Q: What does r2SCAN+rVV10, harmonic give for HfBa₂Te₂Se₂ in I4/mmm, #139?
A: The r2SCAN frequency of the lowest optical mode at Γ (negative values denote imaginary frequencies) is 49 cm⁻¹, the r2SCAN maximum zone-center phonon frequency without the nonanalytic correction is 225 cm⁻¹, the DFT (r2SCAN) frequency of the lowest-lying period-doubling lattice mode (imaginary taken as negative) is -15 cm⁻¹, the largest-magnitude imaginary frequency in the r2SCAN phonon spectrum (shown as negative, 0 if none) is -15 cm⁻¹ and the maximum phonon energy ħω_max (r²SCAN) is 275 cm⁻¹.

Task: estimate the r2SCAN, harmonic result for NiCoSb₂ in P3̄m1, #164 (element: Sb).
Answer: r2SCAN frequency of the lowest optical mode at Γ (negative values denote imaginary frequencies) 144 cm⁻¹, r2SCAN maximum zone-center phonon frequency without the nonanalytic correction 276 cm⁻¹, DFT (r2SCAN) frequency of the lowest-lying period-doubling lattice mode (imaginary taken as negative) 80 cm⁻¹, largest-magnitude imaginary frequency in the r2SCAN phonon spectrum (shown as negative, 0 if none) 0 cm⁻¹, maximum phonon energy ħω_max (r²SCAN) 277 cm⁻¹ and average phonon frequency (r2SCAN) 161 cm⁻¹

Q: What does r2SCAN, harmonic give for lithium sodium sulfate in P1, #1?
A: The r2SCAN frequency of the lowest optical mode at Γ (negative values denote imaginary frequencies) is 68 cm⁻¹, the r2SCAN maximum zone-center phonon frequency without the nonanalytic correction is 1137 cm⁻¹, the DFT (r2SCAN) frequency of the lowest-lying period-doubling lattice mode (imaginary taken as negative) is -41 cm⁻¹, the largest-magnitude imaginary frequency in the r2SCAN phonon spectrum (shown as negative, 0 if none) is -41 cm⁻¹ and the maximum phonon energy ħω_max (r²SCAN) is 1224 cm⁻¹.

As measured, CaZrF6 (Fm-3m) has a highest zone-centre phonon of 637 cm⁻¹ (powder, 295 K, micro-Raman).
Task: estimate the r2SCAN, harmonic result for cubic calcium hexafluorozirconate in Fm3̄m, #225.
Answer: r2SCAN frequency of the lowest optical mode at Γ (negative values denote imaginary frequencies) 18 cm⁻¹, r2SCAN maximum zone-center phonon frequency without the nonanalytic correction 629 cm⁻¹, DFT (r2SCAN) frequency of the lowest-lying period-doubling lattice mode (imaginary taken as negative) 19 cm⁻¹, largest-magnitude imaginary frequency in the r2SCAN phonon spectrum (shown as negative, 0 if none) 0 cm⁻¹, maximum phonon energy ħω_max (r²SCAN) 629 cm⁻¹ and average phonon frequency (r2SCAN) 251 cm⁻¹

Q: What does r2SCAN, harmonic give for AlReGe in I4mm, #107 (element: Ge)?
A: The r2SCAN frequency of the lowest optical mode at Γ (negative values denote imaginary frequencies) is 186 cm⁻¹, the r2SCAN maximum zone-center phonon frequency without the nonanalytic correction is 397 cm⁻¹, the DFT (r2SCAN) frequency of the lowest-lying period-doubling lattice mode (imaginary taken as negative) is 129 cm⁻¹, the largest-magnitude imaginary frequency in the r2SCAN phonon spectrum (shown as negative, 0 if none) is 0 cm⁻¹, the maximum phonon energy ħω_max (r²SCAN) is 414 cm⁻¹ and the average phonon frequency (r2SCAN) is 227 cm⁻¹.

Q: What does r2SCAN+rVV10, harmonic give for LiHg2InTe4 in I-42m?
A: The r2SCAN frequency of the lowest optical mode at Γ (negative values denote imaginary frequencies) is 23 cm⁻¹, the r2SCAN maximum zone-center phonon frequency without the nonanalytic correction is 325 cm⁻¹, the DFT (r2SCAN) frequency of the lowest-lying period-doubling lattice mode (imaginary taken as negative) is 14 cm⁻¹, the largest-magnitude imaginary frequency in the r2SCAN phonon spectrum (shown as negative, 0 if none) is 0 cm⁻¹, the maximum phonon energy ħω_max (r²SCAN) is 329 cm⁻¹ and the average phonon frequency (r2SCAN) is 119 cm⁻¹.

Task: estimate the r2SCAN, harmonic result for NbScCa₂O₆ in R3, #146.
Answer: r2SCAN frequency of the lowest optical mode at Γ (negative values denote imaginary frequencies) 161 cm⁻¹, r2SCAN maximum zone-center phonon frequency without the nonanalytic correction 800 cm⁻¹, DFT (r2SCAN) frequency of the lowest-lying period-doubling lattice mode (imaginary taken as negative) 96 cm⁻¹, largest-magnitude imaginary frequency in the r2SCAN phonon spectrum (shown as negative, 0 if none) 0 cm⁻¹, maximum phonon energy ħω_max (r²SCAN) 802 cm⁻¹ and average phonon frequency (r2SCAN) 341 cm⁻¹

Task: estimate the r2SCAN, harmonic result for ZrCs₂SeCl₄ in P4mm, #99.
Answer: r2SCAN frequency of the lowest optical mode at Γ (negative values denote imaginary frequencies) 36 cm⁻¹, r2SCAN maximum zone-center phonon frequency without the nonanalytic correction 282 cm⁻¹, DFT (r2SCAN) frequency of the lowest-lying period-doubling lattice mode (imaginary taken as negative) 16 cm⁻¹, largest-magnitude imaginary frequency in the r2SCAN phonon spectrum (shown as negative, 0 if none) 0 cm⁻¹, maximum phonon energy ħω_max (r²SCAN) 315 cm⁻¹ and average phonon frequency (r2SCAN) 121 cm⁻¹